Computed values

Crystal, Space group, System, Theory, Result, measured
ScGaAl2N4, "Pmm2, No. 25", -, HSE06+BSE, n at 589 nm including e–h interaction 2.393, -
Ta3W4Mo, "Pmm2, No. 25", -, DFT-HSE06, calculated VBM–CBM gap 0.0 eV, -
CS14, "R-3m, No. 166", at 1.5 GPa, BEEF-vdW, V/N 26 Å³/atom, CS14 (R-3m) at ambient pressure: volume = 25.30 Å³/atom (diffraction)
MoRu3, "P6_3/mmc, No. 194", -, HISS, V/N 14 Å³/atom, -